Simulation summary

HfIr3 (Pm-3m) by DFT (r2SCAN) → cell volume per atom 15.3 Å3/atom [experimental value: volume 15.13 Å³/atom (diffraction)]
Mg2In2Te5 (P-3m1) by r2SCAN+rVV10 → cell volume per atom 32.3 Å3/atom
Ca4GeN4 (P-1) by DFT (r2SCAN) → cell volume per atom 15.2 Å3/atom
Li-In compound Li2In5 (P4/mbm) by DFT (r2SCAN) → cell volume per atom 22.8 Å3/atom
Ta-Mo-Fe compound Ta4MoFe (P4/mmm) by DFT (r2SCAN) → cell volume per atom 16.4 Å3/atom
Tm2TeO6 (P42/mnm) by DFT (r2SCAN) → cell volume per atom 13.1 Å3/atom
V-W-Ni compound VWNi6 (P4/mmm) by DFT (r2SCAN) → cell volume per atom 11.2 Å3/atom
Mg3Au2Hg (P4/mmm) by DFT (r2SCAN) → cell volume per atom 18.5 Å3/atom
Ti2Cr2C3 (R-3m) by DFT (r2SCAN) → cell volume per atom 10.5 Å3/atom
potassium thallium bromide KTlBr4 (Pnna) by HSE06+D3 → cell volume per atom 34.4 Å3/atom
Ag4Mo5O17 (P-1) by hybrid DFT (HSE06) → cell volume per atom 15.0 Å3/atom
titanium aluminum carbide Ti2Al4C5 (R-3m) by DFT (r2SCAN) → cell volume per atom 10.9 Å3/atom